DFT results

Mg2Cd3SSe4 [R3m] (-0.75% biaxial strain in the (0001) plane) was studied in PBEsol, where its ΔE vs. the undeformed cell equals 0.818 meV atom⁻¹ and its mean in-plane normal stress in the tension-positive convention equals -0.660 GPa. Within PBEsol+D3(BJ), monoclinic Ba3In2As3P [No. 5] (under 3 GPa pressure) is found to have a calculated E_g of 0.8 eV. Within MACE-MPA-0 (machine-learned potential), rhombohedral Be2Cd3Se5 [No. 160] is found to have a single-crystal elastic constant C44 of 12.62 GPa, an isotropic Poisson ratio (VRH) of 0.353, a polycrystalline longitudinal sound velocity of 3.859 km s⁻¹, a shear sound speed (polycrystalline) of 1.841 km s⁻¹ and an elastic Debye temperature θ_D of 212.1 K. weberite-type La3TaO7 was studied in GW (G₀W₀@r2SCAN), where its calculated E_g equals 5.4 eV. Measurements on it find a band gap of 4.6 eV (orthorhombic weberite). ZrVW [Imma] was studied in PBEsol, where its electronic DOS in a window of about ±0.4 eV centered on the Fermi energy equals 1.162 states/eV per atom and its highest Γ-point phonon frequency of the simulation cell equals 319.6 1/cm. Within HSE06, Mn2W [C2/m] (remark: doubtful) is found to have a cell volume per atom of 16 Å3/atom. NbNi6Cd [P4/mmm] was studied in PBEsol+SOC, where its calculated E_g equals 0.0 eV. Within PBEsol, hexagonal Sc4InC2S [No. 187] is found to have a single-crystal elastic constant C33 of 208.7 GPa, a single-crystal elastic constant C44 of 55.47 GPa, an isotropic Poisson ratio (VRH) of 0.227, a polycrystalline longitudinal sound velocity of 6.697 km s⁻¹, a shear sound speed (polycrystalline) of 3.980 km s⁻¹ and an elastic Debye temperature θ_D of 514.7 K. Hf2RuTiO8 [Cmmm] was studied in r2SCAN, where its ΔH_f equals -3.0 eV per atom. BaLaCu4 [P6/mmm] was studied in PBEsol (remark: doubtful), where its electronic DOS in a window of about ±0.2 eV centered on the Fermi energy equals 0.550 states/eV per atom. Within vdW-DF-C09, tetragonal Ti2Pt2PbSi [No. 115] (remark: doubtful: it includes the strain energy of another functional's geometry) is found to have a ΔH_f of -0.6 eV per atom. rhombohedral Pb2CdSnTe4 [No. 160] (+2% axial strain in the [0001] direction) was studied in HSE06, where its cell volume per atom equals 33 Å3/atom. Within PBEsol, trigonal InAl3P3Sb [No. 156] is found to have a bulk modulus K of 71 GPa. monoclinic Ni2InF8 [No. 12] was studied in vdW-DF-cx (remark: not the ground state), where its electronic DOS in a window of about ±0.4 eV centered on the Fermi energy equals 0.733 states/eV per atom, its spin polarization around the Fermi energy equals -25.68 % and its highest spin magnetic moment among all atomic sites equals 1.299 μ_B. K2AgCuTe2 [P-6m2] was studied in PBEsol+D3(BJ) (remark: doubtful: it relaxed to a cell whose proportions differ from the given one's by over 8%), where its calculated E_g^dir equals 0.830 eV. Within r2SCAN+D3(BJ), gamma-GaSe [No. 160] is found to have a lowest zone-center optical phonon frequency (negative if imaginary) of 59.77 1/cm, a lattice thermal conductivity at 300 K, averaged over x, y and z of 18.07 W m⁻¹ K⁻¹, a κ_L perpendicular to c at 300 K of 26.27 W m⁻¹ K⁻¹, a κ_ph ∥ c at 300 K of 1.662 W m⁻¹ K⁻¹ and an average lattice thermal conductivity of the isotopically pure crystal at 300 K of 19.01 W m⁻¹ K⁻¹. Experiment gives GaSe (P-6m2) a thermal conductivity of 2 W/(m K) (single crystal, along c, 300 K, read from curves of Guseinov & Rasulov 1966). Experiment gives GaSe (phase not stated) a thermal conductivity of 9 W/(m K) (in the basal plane). Within AM05, RhNiP [P-62m] (remark: doubtful: it includes the strain energy of another functional's geometry) is found to have a ΔH_f of -0.7 eV per atom. tetragonal NbAl3 [No. 123] was studied in PET-OMat-S (machine-learned potential), where its ΔH_f equals -0.1 eV per atom. In the lab, NbAl3 (I4/mmm) shows a formation enthalpy of -28.4 kcal/mol (298 K). orthorhombic TiMoAl4 [No. 38] was studied in r2SCAN+SOC, where its ΔH_f equals -0.3 eV per atom. tetragonal MgPt2Al [No. 139] was studied in HSE06, where its bulk modulus K equals 172 GPa. Within PET-OMAD-S+D3(BJ) (machine-learned potential), rhombohedral Ga7Sb5As2 [No. 160] (under 1 GPa pressure) (remark: without LO-TO splitting) is found to have a maximum zone-center phonon frequency (no LO-TO splitting) of 263 1/cm. Within LDA, orthorhombic Nb3Cu2AuZn6 [No. 65] is found to have a calculated E_g of 0.0 eV. VWGe4 [C2/m] was studied in PBEsol, where its electronic DOS in a window of about ±0.2 eV centered on the Fermi energy equals 0.377 states/eV per atom, its arithmetic mean of the Voigt and Reuss shear moduli equals 134.1 GPa, its E_VRH equals 318.2 GPa, its isotropic Poisson ratio (VRH) equals 0.187, its polycrystalline longitudinal sound velocity equals 5.910 km s⁻¹ and its shear sound speed (polycrystalline) equals 3.668 km s⁻¹. Within MS-B86bl, orthorhombic Ba2Au [No. 38] is found to have a cell volume per atom of 45 Å3/atom. rhombohedral SrIn2P2 [No. 166] was studied in PBEsol, where its arithmetic mean of the Voigt and Reuss shear moduli equals 35.20 GPa, its E_VRH equals 87.33 GPa, its single-crystal elastic constant C11 equals 110.9 GPa, its single-crystal elastic constant C12 equals 25.90 GPa and its single-crystal elastic constant C13 equals 31.98 GPa. Within r2SCAN+SOC, Ba2Sr3Pt [C2/m] is found to have an electronic DOS in a window of about ±0.4 eV centered on the Fermi energy of 0.953 states/eV per atom. Within PBEsol, monoclinic MgBiS2I [No. 12] is found to have an isotropically averaged refractive index n(λ → ∞) of 2.912. Within PBEsol, rhombohedral NbCo3Si4 [No. 146] is found to have an electronic DOS in a window of about ±0.2 eV centered on the Fermi energy of 0.828 states/eV per atom. Within PET-OMat-S (machine-learned potential), monoclinic HgTl2PbBr4 [No. 12] is found to have a cell volume per atom of 37 Å3/atom. Within PBEsol, rhombohedral Cu3In2Te2 [No. 166] is found to have an electronic DOS in a window of about ±0.2 eV centered on the Fermi energy of 0.258 states/eV per atom, an arithmetic mean of the Voigt and Reuss shear moduli of 21.53 GPa, an E_VRH of 54.49 GPa, a single-crystal elastic constant C11 of 55.46 GPa, a single-crystal elastic constant C12 of 26.23 GPa and a single-crystal elastic constant C13 of 26.14 GPa. monoclinic Hf2ZrSeS5 [No. 8] was studied in vdW-DF2, where its m_e* equals 0.59 m_e. Within HSE06, CsSnCl3 [I4/mcm] is found to have a lowest zone-center optical phonon frequency (negative if imaginary) of -98.23 1/cm.